DFT results

## Sc2Se2Te, sheet
GGA-PBEsol results
conduction-band effective mass: 0.64 m₀

## SMoO6 (P4212)
r²SCAN results
hole effective mass (harmonic mean over directions): 0.615 m₀

## Se (selenium) (C2/m)
GGA-PBE results
remark: doubtful: the k-mesh, or the interpolation on it, may be too coarse
N(E) within ~0.2 eV of EF: 0.137 states/eV per atom

## SnZr2SiO8 (I-4m2), +1% biaxial strain in the (001) plane
rigid-ion Morse (force field) results
average volume per atom: 12.4 Å³ per atom

## B11 CuTi, -0.75% uniaxial strain along [110]
r²SCAN results
calculated band-gap energy: 0.00 eV

## Hf3SiGe2O12 (P2)
GGA-PBE results
remark: doubtful
hole effective mass (harmonic mean over directions): 3.229 m₀

## BiSe (P63mc)
PBE+D3(BJ) results
average volume per atom: 29.9 Å³ per atom
measured: BiSe (Fm-3m): volume = 26.87 Å³/atom (diffraction)

## SnSiGe2 (P-4m2), +3.6% uniaxial strain along [001], other dimensions held
GFN1-xTB (tight binding) results
energy relative to the unstrained structure: 9.220 meV atom⁻¹
stress along the uniaxial loading direction (positive for tension): 3.152 GPa

## MgCs2H2F2 (I4/mmm), -3% uniaxial strain along [001]
PET-MAD-S 1.6 (machine-learned potential) results
energy relative to the unstrained structure: 2.010 meV atom⁻¹
stress along the uniaxial loading direction (positive for tension): -1.197 GPa

## Nb3TaP4 (Cmmm)
PET-OMat-S (machine-learned potential) results
bulk modulus: 179 GPa

## WHfO5 (Pmn21)
HSE06@PBE results
calculated band-gap energy: 2.58 eV

## chalcopyrite copper gallium diselenide (I-42d), at 4 GPa
GGA-PBEsol results
average volume per atom: 20.7 Å³ per atom
measured: CuGaSe2 (I-42d) at ambient pressure: volume = 21.76 Å³/atom (293 K, diffraction)